DFT results

r2SCAN+rVV10 predicts that As1 Cu1 O4 (C2/m, monoclinic) has an energy above hull of 95 meV/atom, a cohesive energy of 4.08 eV/atom and a density of 5.36 g/cm³. r2SCAN+U gives Ag3Ni(PO4)2 (C2/m) a states at the Fermi level of 0.26 per eV per atom. r2SCAN+rVV10 gives C15H17N3O2S (P-1, triclinic) a mean electron mass of 1.90 m_e. r²SCAN gives Co3 Mo2 Rh3 (Pm, monoclinic) a states at the Fermi level of 0.61 per eV per atom. r2SCAN shifted to the HSE06 gap predicts that Na3BiSc2Se6 (C2/m) has a refractive index at 589 nm (perpendicular to the ab plane) of 2.63, a refractive index at 589 nm (along b) of 2.96 and a refractive index at 589 nm (along a) of 2.96. r2SCAN+rVV10 predicts that CsCl-type europium telluride has a sizes of spin moments (with spin-orbit coupling, Eu) of 6.92 μB and a net spin moment (with spin-orbit coupling) of 6.98 μB per formula unit. r²SCAN gives Au2 Ca2 In3 (C2/m, monoclinic) an elastic constant (C11) of 82.8 GPa, an elastic constant (C12) of 49.5 GPa, an elastic constant (C13) of 43.2 GPa, an elastic constant (C22) of 95.3 GPa, an elastic constant (C23) of 51.5 GPa and an elastic constant (C33) of 83.1 GPa. r²SCAN predicts that Mg1 O3 Zn2 (Immm, orthorhombic) has an energy above hull of 65 meV/atom, a cohesive energy of 4.21 eV/atom and a density of 5.87 g/cm³. r²SCAN predicts that Co3 Hf4 Ir1 (R-3m, rhombohedral) has a site moments (Ir) of 0.23 μB. r²SCAN predicts that Hf3ZrN (Immm) has an electrons per atom (filled shells, Hf 5d) of 2.9, a band centre from the Fermi level (filled shells, Hf 5d) of -1.61 eV, an electrons per atom (filled shells, Zr 4d) of 2.9, a band centre from the Fermi level (filled shells, Zr 4d) of -1.91 eV, an electrons per atom (filled shells, N 2p) of 4.1 and a band centre from the Fermi level (filled shells, N 2p) of -5.15 eV. r2SCAN+rVV10 predicts that Cr2 K5 S6 (Cc, monoclinic) has a nearest neighbours (Cr–S) of 2.14 Å and a nearest neighbours (K–S) of 3.04 Å. r²SCAN gives La2ScIn (P21/m) a states at the Fermi level of 0.77 per eV per atom. r²SCAN gives Al7 Ba2 Sn1 (P-4m2, tetragonal) a mean interband ε2 from 800 to 2500 nm of 25. HSE gives F1 S1 Sm1 (P4/nmm, tetragonal) (remark: 4f levels left out) a calculated least direct gap of 2.14 eV. Measurements on it find a band gap of 2.53 eV (optical absorption edge). r²SCAN gives Au6 Cu5 Rh1 (Immm, orthorhombic) a permittivity at 633 nm (ε1) of -12 and a permittivity at 633 nm (ε2) of 16. r²SCAN predicts that Ag1 Fe1 Hf2 (P4/mmm, tetragonal) has a mean interband ε2 from 800 to 2500 nm of 33. r2SCAN+rVV10 predicts that Au1 Pt1 Se2 Y4 (P2/m, monoclinic) has an elastic constant (C44) of 44.7 GPa, an elastic constant (C55) of 44.1 GPa, an elastic constant (C66) of 40.2 GPa, an elastic constant (C15) of -20.4 GPa, an elastic constant (C25) of 18.9 GPa and an elastic constant (C35) of 0.3 GPa. HSE gives C11H17NO9Zn (P1, triclinic) a calculated band gap of 4.38 eV. r²SCAN predicts that cubic silicon pyrophosphate (Pa-3, cubic) has an electron density of states mass of 0.52 m_e, an effective density of conduction states at 300 K of 9.3e+18 per cm³, a distance to the next conduction band of 1.25 eV, a hole mass of 3.8 m_e, a hole density of states mass of 8.5 m_e and an effective density of valence states at 300 K of 6.2e+20 per cm³. r2SCAN+rVV10 gives Gd1 I6 K2 Tl1 (C2, monoclinic) a bulk over shear modulus of 2.56, a longitudinal sound speed of 1.80 km/s, a transverse sound speed of 0.91 km/s, a mean sound speed of 1.02 km/s, a Debye temperature of 85 K and a minimum lattice thermal conductivity of 0.16 W/(m K). r²SCAN predicts that Th3Si2 (P4/mbm) has an electrons per atom (filled shells, Th 6d) of 2.9, a band centre from the Fermi level (filled shells, Th 6d) of -1.69 eV, an electrons per atom (filled shells, Th 5f) of 0.4, a band centre from the Fermi level (filled shells, Th 5f) of -1.26 eV, an electrons per atom (filled shells, Si 3p) of 2.7 and a band centre from the Fermi level (filled shells, Si 3p) of -2.34 eV. r²SCAN predicts that CaNiAl5 (P4/mmm) has a states at the Fermi level of 0.27 per eV per atom. r²SCAN predicts that Al1 Cu3 Y2 (Fmmm, orthorhombic) has a nearest neighbours (Cu–Al) of 2.45 Å and a nearest neighbours (Y–Cu) of 3.02 Å. r2SCAN+rVV10 predicts that NaBr·2H2O (P21/c, monoclinic) has a quadrupole coupling size (Br) of 21.7 MHz and a highest NQR line (Br) of 11.1 MHz.